First-principles data

With GGA-PBE, we obtain for PtRu<sub>5</sub>NbTa (Pmm2, no. 25) a computed electronic band gap of 0.00 eV. Calculations on an isolated sheet of WSeTe with HSE yield a computed electronic band gap of 1.82 eV. With GGA-PBEsol, we obtain for TiAl<sub>2</sub>PbO<sub>6</sub> (I-42m, no. 121) a computed electronic band gap of 0.80 eV. When WMoS4 (alloy, P63/mmc) at ambient pressure is measured, the band gap is 1.4 eV (photoluminescence at ambient conditions). With r2SCAN+rVV10, we obtain for WMoS4 (C2/m) (at 6 GPa) a computed electronic band gap of 0.57 eV. With TPSS, we obtain for ordered Sn<sub>0.0625</sub>Ge<sub>0.0625</sub>Si<sub>0.875</sub> (P-42m, no. 111) a computed electronic band gap of 0.33 eV. With mBJ, we obtain for Al4PAs3 (Amm2) (+2.25% biaxial strain in the (001) plane) a computed electronic band gap of 1.96 eV. With GW (G0W0@PBE), we obtain for BAlN2 (P-4m2) a computed electronic band gap of 4.52 eV. Calculations on ordered AlP<sub>0.5</sub>As<sub>0.5</sub> (P3m1, no. 156) (with the lattice vectors of Ga<sub>2</sub>PAs) with DFT-LDA yield a computed electronic band gap of 1.24 eV. Calculations on antiperovskite SnCa<sub>3</sub>O (Pm-3m, no. 221) with B3LYP yield a computed electronic band gap of 0.79 eV. Calculations on V<sub>2</sub>Tl<sub>4</sub>O<sub>7</sub> (P-3m1, no. 164) (uniaxially strained by +2% along [1-100]) with AM05+U yield a computed electronic band gap of 2.85 eV. With GGA-PBEsol, we obtain for HfZr2TiO8 (P2) (at 3 GPa) a computed electronic band gap of 2.99 eV. With HSE, we obtain for BiSbSe<sub>3</sub> (C2, no. 5) a computed electronic band gap of 1.28 eV. Calculations on Hf<sub>2</sub>SrBaO<sub>6</sub> (P4/mmm, no. 123) (biaxially strained by +1.6% in the (001) plane, cell otherwise fixed) with HSE06@PBE yield a computed electronic band gap of 5.25 eV. Calculations on Na<sub>2</sub>FCl (P4/mmm, no. 123) with GGA-PBEsol yield a computed electronic band gap of 5.17 eV. Calculations on ScGa3Al2As6 (P3m1) with r²SCAN yield a computed electronic band gap of 1.17 eV. With r²SCAN, we obtain for ScLiNa<sub>2</sub>Cl<sub>6</sub> (Fm-3m, no. 225) a computed electronic band gap of 4.25 eV. Calculations on ZrHf<sub>2</sub>S<sub>3</sub>Se<sub>3</sub> (P3m1, no. 156) with r2SCANh yield a computed electronic band gap of 0.99 eV. Calculations on SrBaHfZrO6 (P4/mmm) with rSCAN yield a computed electronic band gap of 3.89 eV. Calculations on BaSeO<sub>4</sub> (F-43m, no. 216) (pressurized to 5 GPa) with GGA-PBEsol yield a computed electronic band gap of 3.44 eV. In experiments on In (I4/mmm), the band gap is 0 eV (a metal, no gap). With r²SCAN, we obtain for hcp In (P6<sub>3</sub>/mmc, no. 194) a computed electronic band gap of 0.00 eV. Experiment gives unstrained FePt (P4/mmm) a band gap of 0 eV (metallic, no gap). With GGA-PBE, we obtain for FePt (Pm-3m, no. 221) (with the lattice vectors of NiFe) a computed electronic band gap of 0.00 eV. Calculations on an isolated sheet of ordered GeS<sub>0.5</sub>Se<sub>0.5</sub> (both in-plane lattice constants changed by -1%) with HSE06@PBE (remark: doubtful: the step to a band edge, which was taken from another method's bands, may not hold here) yield a computed electronic band gap of 1.21 eV. Calculations on SnZn<sub>2</sub>Hg (F-43m, no. 216) (pressurized to 3 GPa) with PBE+D3(BJ) yield a computed electronic band gap of 0.00 eV. With GGA-PBE, we obtain for SnAgAs (P4<sub>2</sub>/mmc, no. 131) (with the lattice vectors of AgPbAs) a computed electronic band gap of 0.00 eV.